Simulation summary

| formula | symmetry | system | method | remark | result | experimental value |
|---|---|---|---|---|---|---|
| bcc In | - | (111) surface plane, thickness t = 8.8 Å | GGA-PBEsol | doubtful: it includes the strain energy of another functional's geometry | surface energy 0.5 J/m² | In (I4/mmm): mean surface energy 0.674 J/m² (high temperature, near melting point) |
| Pb₃ZrTi₂O₉ | Cmm2 | Zr_Ti⁰ center, 30-atom host supercell, chemical potentials taken from the elemental phases | vdW-DF | doubtful: it includes the strain energy of another functional's geometry | formation energy -0.1 eV | - |
| WMo₃Te₈ | P6̄m2 | Va_Te⁰ center (site 2 of 4), 36-atom simulation cell | LDA | doubtful: the moment doesn't fit the electron count, so bands are partly filled on this k-mesh | net spin moment of the cell 1.068 μB; largest spin moment on one atom 0.320 μB | - |
| LiAg | P4/mmm | - | GGA-PBE | doubtful | density of states within about 0.4 eV of the Fermi level 0.274 states/eV per atom | - |
| CaCo₂As₂ | I4/mmm | - | r²SCAN | - | density of states within about 0.4 eV of the Fermi level 0.496 states/eV per atom; spin polarisation near the Fermi level 8.67 %; largest spin moment on one atom 0.808 μB | ordered moment 0.37 μB (for Co, 10 K, saturation magnetisation) |
| TiSi | Cmmm | neutral H interstitial, 32-atom cell, Ti-rich | GGA-PBEsol | - | formation energy 0.6 eV | - |
| Bi₂Te₃ | R3̄m | sheet, 2 ML | PBE+D3(BJ) | - | cleavage energy 0.5 J/m² | - |
| KSnAs | P63mc | (10-10) surface, 3.6 Å film | r²SCAN | - | surface energy 0.4 J/m² | - |